Calculated properties

[DFT-PBEsol] In4Ga4As7Sb (space group Amm2), neutral arsenic-site vacancy (V(As)) (site 3 of 5), 32-atom cell, from the pure elements: formation energy = 2.60 eV
[DFT-PBEsol] MgMnO3 (space group R-3), neutral manganese self-interstitial (Mn(i)), 40-atom cell, from the pure elements (remark: doubtful): formation energy = 1.29 eV
[DFT (LDA)] ScGaGeSiO7 (space group P1), Sn substituting for Ge, 1 in 4 (remark: doubtful: it includes the strain energy of another functional's geometry): energy of substitution = 0.71 eV
[SevenNet-0 (machine-learned potential)] awaruite (FeNi3): average volume per atom = 11.0 Å³ per atom; vs experiment: volume = 11.14 Å³/atom (diffraction)
[vdW-DF-cx] InGaAsSb (space group P3m1), (11-20) surface, 6.5 Å film: E_vac − E_CBM = 4.25 eV
[DFT-PBE] chalcopyrite CuInSe2 (space group I-42d), (110) surface, 6.1 Å film: calculated energy gap = 0.71 eV; vs experiment: bulk CuInSe2 (chalcopyrite, I-42d): band gap = 1.04 eV
[DFT-PBEsol] Ni7Ag (space group Fm-3m), cobalt on the nickel site (Co(Ni)) (next to 2 Ag and 10 Ni), 14.3% Co: a-axis lattice constant = 7.097 Å, doped-site bond distance d_avg, averaged over the 12 nearest neighbours = 2.509 Å, atomic volume change ΔΩ/Ω0 = 0.060 %
[r2SCAN+rVV10] 1T-VTe2 (space group P-3m1), nanosheet, 1 layer: average DOS within approximately ±0.2 eV of the Fermi level = 0.609 states/eV per atom, near-EF spin polarization = 75.09 %, max. atomic spin moment ms = 1.603 μB
[GFN1-xTB (tight binding)] SiGe3 (space group P-4m2): maximum zone-centre phonon frequency ω_max of the modelled cell = 317.3 cm^-1, alloy formation energy referenced to the Fd-3m phases of silicon and germanium = -34.92 meV/atom
[rVV10] alpha-GeS, nanosheet, 2 layers: E_vac − E_CBM = 3.54 eV; vs experiment: GeS (Pnma): electron affinity = 4.11 eV (photoemission ionisation energy minus band gap)
[DFT-PBEsol] VFe2Co (space group P4/mmm), (110) surface, 8.1 Å film (remark: doubtful): average DOS within approximately ±0.2 eV of the Fermi level = 1.047 states/eV per atom, near-EF spin polarization = -58.76 %, max. atomic spin moment ms = 2.079 μB
[HSE06@PBE] ordered ZnSe0.5Te0.5 (space group Pmn2_1), (100) surface, 6.2 Å film: calculated energy gap = 3.02 eV; vs experiment: bulk ZnSe0.5Te0.5 (alloy, F-43m): band gap = 2.3 eV
[DFT-PBE] C54 TiSi2 (space group Fddd), (100) surface, 3.6 Å film (remark: doubtful: it includes the strain energy of another functional's geometry): surface energy γ = 1.92 J/m^2
[DFT-PBEsol] LiCdC12 (space group P6/mmm): a-axis lattice constant = 4.285 Å, cell length c = 10.65 Å
[DFT-PBEsol] In3Ga2As4Sb (space group Imm2), (100) surface, 8.5 Å film: mean nearest-neighbor separation = 2.542 Å, film thickness (nucleus to nucleus) = 7.587 Å, minimum distance between any two atoms = 2.434 Å
[rSCAN] InGaSSe (space group R3m), nanosheet, 1 layer: ionization potential (IP) = 6.17 eV
[DFT (LDA)] LaNbO4 (space group I41/a), Ba substituting for La, 1 in 4: calculated width of the largest electronic gap close to EF = 4.059 eV, calculated energy separation between the highest filled and lowest empty states = 0.000 eV; vs experiment: undoped LaNbO4 (monoclinic fergusonite, C2/c): band gap = 4.35 eV (powder, UV-vis diffuse reflectance)
[DFT-r2SCAN] rutile HfO2, (001) surface, 8.0 Å film: E_vac − E_CBM = 1.65 eV; vs experiment: HfO2 (phase not stated): electron affinity = 2.7 eV
[DFT-PBEsol] LiFeAs (space group P4/nmm), nickel on the lithium site (Ni(Li)), 1 in 8: energy of substitution = 0.99 eV
[DFT-PBE] IrPt (space group C2/m), (100) surface, 13.5 Å film: mean nearest-neighbor separation = 2.693 Å, film thickness (nucleus to nucleus) = 11.41 Å, minimum distance between any two atoms = 2.650 Å
[DFT-r2SCAN] BaZnAsF (space group P4/nmm), neutral arsenic-site vacancy (V(As)), 32-atom cell: avg. 1NN radial relaxation around the defect (+ outward, − inward) = -0.157 Å, largest displacement of a host atom = 0.158 Å
[SevenNet-0 (machine-learned potential)] HfZrTiN3 (space group P3m1): wavenumber of the lowest-lying optical phonon at the Brillouin zone centre (negative if imaginary) = 103.0 cm^-1
[SevenNet-0 (machine-learned potential)] Ge5Si (space group P3m1), neutral silicon-on-germanium antisite defect (Si(Ge)) (site 2 of 5), 24-atom cell, Ge-rich: formation energy = -0.01 eV
[DFT-PBE] TiNbC2 (space group P4/mmm), neutral O interstitial, 32-atom cell, from the pure elements (remark: doubtful: it includes the strain energy of another functional's geometry): formation energy = 2.34 eV